First-principles data

Calculations on spinel Mg<sub>2</sub>GeO<sub>4</sub> (ε<sub>biax</sub> = -1% in the (001) plane) with DD-r²SCANH yield a calculated E<sub>g</sub>^dir of 7.174 eV. In experiments on Mg2GeO4 (spinel, Fd-3m), the optical gap is 5.1 eV (film, spectroscopic ellipsometry). Calculations on delafossite AgInO<sub>2</sub> (uniaxial strain ∥ [11-20]: +1%) with r²SCAN yield a calculated E<sub>g</sub>^dir of 1.476 eV. Measurements on unstrained AgInO2 (3-layer polytype, R-3m) find a smallest direct gap of 3.0 eV (powder, diffuse reflectance). With AM05, we obtain for orthorhombic Bi<sub>2</sub>ZrO<sub>5</sub> [#36] (in the Bi<sub>2</sub>TiO<sub>5</sub> lattice) a calculated E<sub>g</sub>^dir of 2.548 eV. With GW (G0W0@r²SCAN), we obtain for CaTl2I4 [C2/m] (-2.4% uniaxial strain along [010]) a calculated E<sub>g</sub>^dir of 4.340 eV. With evGW0@r²SCAN, we obtain for diamond (C) a calculated E<sub>g</sub>^dir of 7.648 eV. Experiment gives it a smallest direct gap of 7.0 eV (diamond, approximate, optical spectrum threshold). Calculations on orthorhombic ordered In<sub>0.25</sub>Ga<sub>0.75</sub>N [#38] with DD-r²SCANH yield a calculated E<sub>g</sub>^dir of 2.043 eV. Experiment gives In0.25Ga0.75N (alloy, P63mc) a band gap of 2.55 eV (film, 105 nm, 295 K, optical transmission). Calculations on orthorhombic RbMgAuS<sub>2</sub> [#67] with GW (G0W0@PBE) yield a calculated E<sub>g</sub>^dir of 3.221 eV. Calculations on Rb2NaLuF6 [I4/m] with DD-RSH-CAM yield a calculated E<sub>g</sub>^dir of 13.27 eV. Calculations on cubic In<sub>3</sub>BN<sub>4</sub> [#215] with HISS yield a calculated E<sub>g</sub>^dir of 2.176 eV, a Voigt–Reuss–Hill shear modulus of 97.17 GPa, an E<sub>Hill</sub> of 250.7 GPa, a single-crystal elastic constant C11 of 288.4 GPa, a single-crystal elastic constant C12 of 154.3 GPa and a single-crystal elastic constant C44 of 124.6 GPa. With GGA-PBEsol, we obtain for trigonal BaMg<sub>2</sub>N<sub>2</sub> [#164] (at 6 gigapascals) a calculated E<sub>g</sub>^dir of 1.223 eV. With DFT-LDA, we obtain for rhombohedral ordered Ga<sub>0.25</sub>Al<sub>0.75</sub>N [#160] (ε<sub>biax</sub> = +2% in the (0001) plane) a calculated E<sub>g</sub>^dir of 3.025 eV. When Ga0.25Al0.75N (alloy, wurtzite, P63mc) is measured, the band gap is 5.25 eV (film, 300 K, deep-UV photoluminescence). Calculations on triclinic BaAu<sub>2</sub>SiTe<sub>3</sub>Se [#1] (uniaxial strain ∥ [100]: +1.6%) with DD-r²SCANH yield a calculated E<sub>g</sub>^dir of 1.758 eV.